First-principles data

We ran HSE06@PBE on tetragonal SrZnAsF (P4/nmm, no. 129) and found that its calculated minimum direct band gap is 1.481 eV.

When trigonal PbCd2Se3 (P3m1, no. 156) is calculated with HSE06, the calculated minimum direct band gap is 1.848 eV.

We ran PBEsol on monoclinic LaHfN2I (P2_1/m, no. 11) (pressurized to 2 GPa) and found that its calculated minimum direct band gap is 1.972 eV.

When AlP (P42/mnm) (-3% biaxial strain in the (100) plane) is calculated with SG4, the calculated minimum direct band gap is 2.036 eV. Experimentally, unstrained AlP (F-43m) has a smallest direct gap of 3.62 eV (experimental value from Madelung's handbook).

We ran M06-HF on tetragonal Ba2ZrSnN4 (I-4, no. 82) and found that its calculated minimum direct band gap is 8.348 eV.

When tetragonal Rb2Sc2F4Br3Cl (I4mm, no. 107) ((001) in-plane biaxial strain of -3%) is calculated with HSE06, the calculated minimum direct band gap is 5.159 eV.

When hexagonal KBrF2 (P6_3/mmc, no. 194) is calculated with PBEsol, the calculated minimum direct band gap is 2.550 eV.

When rhombohedral ScCa2BiO6 (R3, no. 146) is calculated with QSGW, the calculated minimum direct band gap is 5.374 eV.

We ran r²SCAN on half-Heusler TiCoAs (F-43m, no. 216) (pressurized to 12 GPa) and found that its calculated minimum direct band gap is 2.358 eV.

We ran HISS on tetragonal Na2BaSrSb2 (P-4m2, no. 115) (in the unit cell of Na2BaSrAs2) and found that its calculated minimum direct band gap is 2.075 eV.

We ran HSE06 on trigonal In2Al4AsSb5 (P3m1, no. 156) (in the unit cell of Ga2Al4AsSb5) and found that its calculated minimum direct band gap is 0.576 eV.

When hexagonal BaNiO3 (P6_3mc, no. 186) ((0001) in-plane biaxial strain of +2%, no out-of-plane cell relaxation) is calculated with WC, the calculated minimum direct band gap is 1.332 eV.

When tetragonal GaAl4N5 (I4/m, no. 87) (+1.5% axial strain in the [001] direction) is calculated with evGW0@r²SCAN, the calculated minimum direct band gap is 5.645 eV.

We ran HSE06 on Mg3Zn4O7 (R3m) (+3% biaxial strain in the (0001) plane, other dimensions held) and found that its calculated minimum direct band gap is 2.859 eV.

When ZnV2O6 (Amm2) (+1% biaxial strain in the (001) plane) is calculated with HSE06, the calculated minimum direct band gap is 3.379 eV. In experiments on unstrained ZnV2O6 (C2/m), the smallest direct gap is 2.6 eV (powder, diffuse reflectance).

When tetragonal CdHg2ZnTe4 (P-4m2, no. 115) ((110) in-plane biaxial strain of +1%) is calculated with GW (G0W0 from HSE06), the calculated minimum direct band gap is 0.825 eV.

We ran M05 on Ba2ScTaO6 (C2/m) and found that its calculated minimum direct band gap is 5.684 eV. Experimentally, Ba2ScTaO6 (Fm-3m) has a band gap of 4.66 eV (powder, diffuse reflectance).

When trigonal Zr2CN4 (P-3m1, no. 164) is calculated with vdW-DF, the calculated minimum direct band gap is 2.311 eV.

When wurtzite GaP is calculated with HSE06, the calculated minimum direct band gap is 2.211 eV. Measurements on GaP (wurtzite, P63mc) find a band gap of 2.13 eV (nanostructure, 4 K).

We ran mBEEF on C54 RuAl2 and found that its calculated minimum direct band gap is 1.251 eV.

We ran HSEsol+SOC on In4BAs3Sb2 (Cm) and found that its calculated minimum direct band gap is 0.278 eV.

We ran r²SCAN on RbBrF6 (R-3m) (+3% biaxial strain in the (10-10) plane) and found that its calculated minimum direct band gap is 4.267 eV.

We ran SG4 on triclinic GaB4As3PSb (P1, no. 1) and found that its calculated minimum direct band gap is 1.528 eV.

When rhombohedral Hg7S3SeTe3 (R3m, no. 160) is calculated with r²SCAN0+SOC (remark: doubtful: the k-mesh, or the interpolation on it, may be too coarse), the calculated minimum direct band gap is 0.402 eV.

When tetragonal CsNaOsO4 (I-4, no. 82) ((100) in-plane biaxial strain of -1.5%) is calculated with DSH, the calculated minimum direct band gap is 5.133 eV.

When GaAl2N3 (I-4m2) is calculated with HSE06, the calculated minimum direct band gap is 4.575 eV. In experiments on GaAl2N3 (alloy, P63mc), the band gap is 4.87 eV (film, optical transmittance and reflectance).

We ran r²SCAN on monoclinic SiSSe (C2/m, no. 12) ((001) in-plane biaxial strain of -1.5%) and found that its calculated minimum direct band gap is 3.062 eV.

When rhombohedral SrBaF4 (R-3m, no. 166) is calculated with WC, the calculated minimum direct band gap is 6.802 eV.

We ran HSE06 on monoclinic SnGe (C2/m, no. 12) (pressurized to 6 GPa) and found that its calculated minimum direct band gap is 0.612 eV.

When NaLiAu2F8 (C2/m) (+3.6% biaxial strain in the (001) plane) is calculated with GW (G0W0 from r²SCAN), the calculated minimum direct band gap is 6.789 eV.

When tetragonal TiSiC2 (P-4m2, no. 115) (pressurized to 10 GPa) is calculated with PBEsol, the calculated minimum direct band gap is 0.344 eV.

We ran HSE06 on LaMoN3 (Pmc21) and found that its calculated minimum direct band gap is 2.308 eV.